According to r²SCAN+U, monoclinic LiTl2Cr3F12 in C2 has a computed electronic band gap of 3.27 eV.
According to HSE06, monoclinic Mg4Pd2Sn3 in C2/m has a computed electronic band gap of 0.00 eV.
According to r²SCAN, Sc6Co5Zn in Immm has a computed electronic band gap of 0.00 eV.
At the HSE06 level, monoclinic Ni4PtSe8 in C2/m shows a computed electronic band gap of 0.00 eV.
According to HSE06, orthorhombic Ge3Te2Se in Pmmn has a computed electronic band gap of 0.53 eV.
According to r²SCAN+rVV10, La5GeBi2 in Pbam has a computed electronic band gap of 0.00 eV.
At the HSE06 level, tetragonal Ca2As2Te in I4/mmm shows a computed electronic band gap of 0.00 eV.
According to r²SCAN+rVV10, monoclinic C6H3F3 in C2/c has a computed electronic band gap of 4.72 eV.
At the HSE06 level, rhombohedral Sr3BiO6 in R-3 shows a computed electronic band gap of 0.00 eV.
According to HSE06, orthorhombic BaYCuS3 in Cmcm has a computed electronic band gap of 2.11 eV.
According to r²SCAN, triclinic K2ZnCr4O14·2H2O in P-1 has a computed electronic band gap of 2.89 eV.
According to HSE06, Ba2Ag2HfSe5 in C2/m has a computed electronic band gap of 0.90 eV.
At the HSE06 level, trigonal Ba3MgU2O9 in P-3m1 shows a computed electronic band gap of 3.80 eV.
According to HSE06, rhombohedral Ag4Mn3O8 in R32 has a computed electronic band gap of 2.03 eV.
At the HSE06 level, HP2-silicon disulfide shows a computed electronic band gap of 3.86 eV.
Experiment gives SrS2 (C2/c) a band gap of 2.47 eV (nanostructure, diffuse reflectance). According to GW (G0W0@r²SCAN), tetragonal strontium disulfide in I4/mcm has a computed electronic band gap of 3.13 eV.
At the HSE06 level, triclinic NiCoO3 in P-1 shows a computed electronic band gap of 2.02 eV.
At the HSE06 level, monoclinic Na2Al2SeS3 in C2 shows a computed electronic band gap of 4.41 eV.
According to r²SCAN, orthorhombic Mg6Sn5Bi in Immm has a computed electronic band gap of 0.00 eV.
At the r²SCAN level, trigonal CsBaB3O6 in P321 shows a computed electronic band gap of 4.54 eV.
As measured, LiNbO3 (R3c) has an optical gap of 3.8 eV (optical absorption). According to HSE06, paraelectric LN in R-3c has a computed electronic band gap of 3.94 eV.
At the HSE06 level, monoclinic K3HgO in P21/m shows a computed electronic band gap of 0.00 eV.
According to HSE06, CsCuSe4 in P212121 has a computed electronic band gap of 1.92 eV.
According to HSE06, ZnAuF5 in P-1 has a computed electronic band gap of 3.84 eV.
According to HSE06, rhombohedral Ti3Fe8Si in R3m has a computed electronic band gap of 0.00 eV.
According to r²SCAN, rhombohedral Rb2Sc(IO3)6 in R-3 has a computed electronic band gap of 0.00 eV.
According to r²SCAN+rVV10, Rb3TlTe2 in Ibam has a computed electronic band gap of 1.41 eV.
At the HSE06 level, Cs2NaYbI6 in Fm-3m shows a computed electronic band gap of 1.40 eV.
At the r²SCAN level, Nb2CoIr5 in Amm2 shows a computed electronic band gap of 0.00 eV.
According to HSE06, monoclinic Rb2KNpCl8 in P2/m has a computed electronic band gap of 2.04 eV.
According to HSE06, HgZnS2 in P-4m2 has a computed electronic band gap of 1.54 eV.
According to HSE06, RbPO3 in Pnma has a computed electronic band gap of 6.70 eV.